DFT results

alpha-Sr2CrO4 [I4/mmm] by DFT-LDA → net moment 0.26 μB per atom
Cs1 F6 Tl1 Zr1 [P312] by r2SCAN meta-GGA → lowest optical phonon at the zone centre (negative if imaginary) -34.90 cm⁻¹, mean electronic relative permittivity 2.139, long-wavelength refractive index (mean over directions) 1.463, birefringence (extraordinary less ordinary index) -0.079
Cd4 Hg1 S5 [I-4m2] by r2SCAN+rVV10 (remark: doubtful: it includes the strain energy of another functional's geometry) → energy of formation -0.72 eV per atom
Al2 As1 In2 Sb3 [Pmm2], on the lattice of In2Ga2AsSb3 by r2SCAN meta-GGA → mean distance to the nearest neighbour 2.655 Å, mean distance from the Al site to its 4 nearest neighbours 2.638 Å
GaO [Immm], at 4 GPa by r2SCAN meta-GGA → calculated smallest direct gap 2.641 eV
body-centered cubic molybdenum, -0.8% biaxial strain in the (111) plane by OFR2 → calculated band gap 0.00 eV [experimental value: unstrained Mo (Im-3m): band gap 0 eV (a metal, no gap)]
In1 N6 Sc1 W2 [Pm] by PET-OMAD-S (machine-learned potential) → elastic Debye temperature 350.1 K
Cr1 Ni1 [Pmma] by AM05 → energy of formation 0.02 eV per atom
In2B2N3As [Pmm2] by HSE06 hybrid DFT → density of states within about 0.2 eV of the Fermi level 0.168 states/eV per atom
As1 In5 P4 [I-4m2] by PET-OMAD-S+D3(BJ) (machine-learned potential) → bulk modulus 67 GPa
Al1 As4 Ga2 In3 P2 [P1] by HSE06 hybrid DFT → mean distance from In to its 4 nearest neighbours 2.600 Å
Ge2 Ni1 Pd2 Ru1 [P-4m2] by HSE06 hybrid DFT → lowest optical phonon at the zone centre (negative if imaginary) 80.62 cm⁻¹
Al1 Cr2 Mn3 [P4/mmm], +3% biaxial strain in the (001) plane by GGA-PBEsol → volume 11.5 Å³ per atom
Ba3 Mg1 N2 O1 [P4/mmm] by GGA-PBEsol → elastic constant C44 19.91 GPa, Poisson's ratio (Hill average) 0.311, longitudinal speed of sound in a polycrystal 4.301 km/s, transverse speed of sound in a polycrystal 2.253 km/s, elastic Debye temperature 266.5 K
pseudobrookite-type aluminum titanate, +2.4% uniaxial strain along [010] by HSE06+BSE → binding energy of the lowest direct exciton 1.059 eV, energy of the lowest bright exciton 3.960 eV, refractive index at 589 nm with excitons 2.053 [experimental value: unstrained Al2TiO5 (orthorhombic, Cmcm): refractive index 1.98 (at 589 nm, least principal value)]
K2MgBrClI2 [Immm] by PBE0-1/3 → highest zone-centre vibration of the computed cell 260.2 cm⁻¹
Pb2 S1 Se1 [I41/amd] by BEEF-vdW → lowest optical phonon at the zone centre (negative if imaginary) -31.66 cm⁻¹
magnesium hexafluorotitanate [Fm-3m] by PET-MAD-S 1.6+D3(BJ) (machine-learned potential) → longitudinal speed of sound in a polycrystal 7.216 km/s, transverse speed of sound in a polycrystal 4.036 km/s, elastic Debye temperature 553.5 K
Lu2 N1 [R-3m] by rVV10 → density of states within about 0.2 eV of the Fermi level 0.617 states/eV per atom, mean Fermi velocity 3.729 10⁵ m/s
Y6WO12 [R-3] by PET-MAD-S 1.6 (machine-learned potential) → highest zone-centre vibration of the computed cell 784.1 cm⁻¹
RuNiAgAl2 [I4mm], +0.75% biaxial strain in the (001) plane by PET-OMat-S (machine-learned potential) → energy relative to the unstrained cell 1.059 meV/atom, mean in-plane stress, positive in tension 1.593 GPa
cinnabar-phase cadmium telluride, +1% uniaxial strain along [1-100], other dimensions held by DFT-LDA → energy relative to the unstrained cell 3.388 meV/atom, uniaxial stress, positive in tension -1.322 GPa
Fe1 Zn5 [R32] by r2SCAN+rVV10 (remark: not the ground state) → volume 13.4 Å³ per atom
Al1 Ga3 N2 Sb2 [P3m1] by DFT-LDA → density of states within about 0.2 eV of the Fermi level 0.345 states/eV per atom